| crystal | space group | case | functional | remark | volume per atom [Å³/atom] | measured |
|---|---|---|---|---|---|---|
| In4Se3S | R3m | - | PBE+D3(BJ) | - | 28.5 | - |
| LuAl2GaO6 | R3 | - | GGA-PBEsol | - | 9.9 | - |
| 1T-TiSe2 | P-3m1 | +0.75% biaxial strain in the (0001) plane | PBE+D3(BJ) | - | 20.7 | unstrained TiSe2 (P-3m1): volume 21.80 Å³/atom (diffraction) |
| CdI2-type nickel(IV) oxide | - | (0001) in-plane biaxial strain of -0.75% | PBE+D3(BJ) | - | 10.0 | - |
| PbZn3Se2Te2 | R3m | - | PET-MAD-S 1.6 (machine-learned potential) | - | 30.2 | - |
| La2FeTiS6 | Fm-3m | 3 GPa | PET-OMAD-S (machine-learned potential) | - | 18.4 | - |
| elemental iron | Fm-3m | - | GGA-PBE | doubtful | 10.3 | Fe (Im-3m): volume 11.64 Å³/atom (10 K, diffraction) |
| Ge5C3 | P-43m | - | PW91 | - | 15.1 | - |
| YP2 | P6/mmm | - | GGA-PBE | - | 18.7 | - |
| TiTaAl6 | Cmmm | - | GGA-PBE | - | 16.0 | - |
| SnGe | F-43m | 4 GPa | GGA-PBEsol | - | 26.8 | - |
| SiGe3 | P-6m2 | under uniaxial strain of +2% in the [1-100] direction | SCAN | - | 22.4 | - |
| SnSiGe2 | P6_3mc | (0001) in-plane biaxial strain of -1.6% | GGA-PBEsol | - | 24.3 | - |
| In6Te7 | P21/m | at 4 GPa | MACE-MPA-0 (machine-learned potential) | - | 28.7 | - |
| Nb4CN3 | P3m1 | -1.5% biaxial strain in the (0001) plane | GGA-PBE | - | 13.2 | - |
| Ca2AlNbO6 | P4/mmm | - | GGA-PBE | - | 11.8 | - |